Crystal	Symmetry	System	Theory	Remark	Calculated minimum vertical band gap [eV]	experimental value
orthorhombic ordered In0.5Al0.5As0.5Sb0.5	Pmm2	ε_biax = +0.5% in the (001) plane	HSE06	-	0.588	-
rhombohedral ordered NaTa0.5Nb0.5O3	R-3	-	HSE06@PBE	-	4.117	-
orthorhombic Ti2SnBaO7	Imma	-	r2SCAN	-	1.711	-
cubic PbTiO3	Pm-3m	-	GW (G0W0@PBEsol)	-	3.078	-
Ti3Se2O4	C2	-	LAK	-	1.794	-
corundum-type Ga2O3	-	+4.5% [0001]/[1-100] shear strain	PBE	-	2.957	unstrained Ga2O3 (corundum, R-3c): smallest direct gap = 5.32 eV
calcite-type ScBO3	-	-	r2SCAN	-	4.805	-
trigonal ordered InTe0.375Se0.375S0.25	P3m1	+1.5% [1-100]/[0001] shear strain	PBEsol+D3	doubtful: the gap is so narrow that the bands may be crossed or inverted	0.024	-
tetragonal Sc2LaS4I	P4/mmm	lattice parameters set to LaSc2S4Br values	HSE06	-	1.499	-
rhombohedral Ti2Si3C5	R3m	-	LDA	-	0.708	-
orthorhombic CsAsBr4	Cmmm	lattice parameters set to CsAsI4 values	HSE06@PBE	-	2.404	-
hexagonal ordered MoSe0.5Te1.5	P-6m2	-	PBE0@PBE	-	1.653	-
gray Se	-	-	r2SCAN	-	1.267	smallest direct gap = 1.95 eV (at an unstated temperature)
tetragonal Mg3SSe2	I-4m2	-	revPBE+D3(BJ)	-	3.043	-
trigonal AlBN2	P3m1	-	PBE0@PBE	-	7.189	-
monoclinic Ga3As2Sb	Cm	-	PBE0@PBE	-	1.432	-
GeSb2Se4	-	sheet	HSE06@PBE	-	0.763	-
rhombohedral Li7SbO6	R3	-	PBE	-	3.735	-
rhombohedral ordered PbHf0.5Zr0.5O3	R3m	-	PBE	-	3.047	-
orthorhombic ordered Sn0.5Ge0.25Si0.25O2	Cmmm	ε_biax = -0.5% in the (010) plane	PBEsol	-	1.527	-
trigonal ordered Sn0.5Ge0.5TiO4	P3	-	HSEsol	-	5.413	-
Pb2ZrSnO6	P4/mmm	-	HSE06	-	3.515	-
trigonal LuLaO3	P3m1	-	PBE	-	4.448	LuLaO3 (perovskite, Pnma): optical gap = 5.6 eV
monoclinic ZnGeO2	C2/m	pressurized to 1.5 GPa	HSE06@PBE	-	2.613	-
orthorhombic ZrSiO4	Pmc21	-	PBE0	-	7.259	-
CdI2-type SnSe2	-	uniaxial strain ∥ [1-100]: +2%	GW (G0W0@PBE)	-	1.101	unstrained SnSe2 (CdI2 type, P-3m1): smallest direct gap = 1.62 eV (single crystal, 300 K, forbidden direct transitions, optical absorption edge)
orthorhombic TaBiSr2O6	Amm2	pressurized to 4.5 GPa	PBEsol	-	1.867	-
1T-SnS2	-	ε_biax = +2% in the (0001) plane	PBEsol+D3	-	1.119	unstrained SnS2 (P-3m1): smallest direct gap = 2.88 eV (optical measurement)
trigonal ordered Mg0.25Cd0.25Zn0.5S	P3m1	-	r2SCAN+D3(BJ)	-	2.258	-
InGa3O6	R3	+2.4% uniaxial strain along [0001], other dimensions held	revPBE	-	1.833	In0.5Ga1.5O3 (alloy, monoclinic beta-Ga2O3 type (dominant), C2/m): band gap = 4.55 eV (film)
cubic ordered Sn0.5Si0.5O2	F-43m	lattice parameters set to TiSiO4 values	GW (G0W0@PBE)	-	6.795	-
trigonal ordered CdSe0.75Te0.25	P3m1	-	GLLB-SC	-	0.709	-